{"compound": "beta-cobalt(III) oxyhydroxide", "method": "HSE06", "volume [Å³/atom]": 7.5, "measured": "CoO2H (P63/mmc): volume = 7.77 Å³/atom (diffraction)"}
{"compound": "KSnBi", "space_group": "P63mc", "method": "HSE06", "volume [Å³/atom]": 39.0}
{"compound": "hexagonal CuLi₂As", "space_group": "P6₃/mmc", "method": "HSE06", "volume [Å³/atom]": 14.9}
{"compound": "LiGeBO3", "space_group": "P-1", "method": "HSE06", "volume [Å³/atom]": 12.7}
{"compound": "trigonal Ru₈H₃", "space_group": "P3̄m1", "system": "NSP calculation", "method": "PBE", "volume [Å³/atom]": 10.6}
{"compound": "cubic RaRbTeI", "space_group": "F4̄3m", "method": "r2SCAN", "volume [Å³/atom]": 50.5}
{"compound": "rhombohedral AlNi₁₆Co₆Lu₆", "space_group": "R3̄m", "method": "r2SCAN", "volume [Å³/atom]": 13.5}
{"compound": "monoclinic Ba₃AsI₃", "space_group": "P2₁/m", "method": "r2SCAN", "volume [Å³/atom]": 47.4}
{"compound": "tetragonal RhGdS₂", "space_group": "P4/mmm", "method": "PBE", "volume [Å³/atom]": 19.4}
{"compound": "orthorhombic BeFeMo", "space_group": "Cmcm", "method": "r2SCAN", "volume [Å³/atom]": 11.5}
{"compound": "tetragonal rubidium hexafluoroniobate(V)", "space_group": "P4₂/mcm", "method": "r2SCAN", "volume [Å³/atom]": 18.4}
{"compound": "orthorhombic CrCaF₄", "space_group": "Fddd", "method": "r²SCAN+U", "volume [Å³/atom]": 13.0}
{"compound": "triclinic As₅S₇Cl₇", "space_group": "P1", "method": "r²SCAN+D4", "volume [Å³/atom]": 28.2}
{"compound": "Rb2CuCl4·2H2O", "space_group": "P42/mnm", "method": "r²SCAN+rVV10", "volume [Å³/atom]": 17.2, "measured": "volume = 17.81 Å³/atom (diffraction)"}
{"compound": "monoclinic silicon(IV) oxide", "space_group": "C2/c", "method": "PBE", "volume [Å³/atom]": 13.8, "measured": "volume = 12.67 Å³/atom (298 K, diffraction)"}
{"compound": "orthorhombic GaEuO₃", "space_group": "Pnma", "method": "r2SCAN", "volume [Å³/atom]": 11.3}
{"compound": "tetragonal Bi₂OS₂", "space_group": "P4/nmm", "method": "optB86b-vdW", "volume [Å³/atom]": 21.9}
{"compound": "HfS3", "space_group": "P21/m", "method": "r2SCAN", "volume [Å³/atom]": 21.2}
{"compound": "K2ZrSiO5", "space_group": "Cmcm", "method": "r2SCAN", "volume [Å³/atom]": 13.9}
{"compound": "monoclinic ScLuLi₂O₄", "space_group": "P2/c", "method": "r2SCAN", "volume [Å³/atom]": 10.9}
{"compound": "orthorhombic Al₃InMn₄", "space_group": "Pmmm", "method": "r2SCAN", "volume [Å³/atom]": 15.0}
{"compound": "trigonal ZrSeS", "space_group": "P3̄m1", "method": "r²SCAN+rVV10", "volume [Å³/atom]": 24.2}
{"compound": "tetragonal GaCoNi₂", "space_group": "I4/mmm", "method": "PBE", "volume [Å³/atom]": 11.6}
{"compound": "monoclinic Bi₂Tl₈O₇", "space_group": "P2", "system": "NSP calculation", "method": "r2SCAN", "volume [Å³/atom]": 23.1}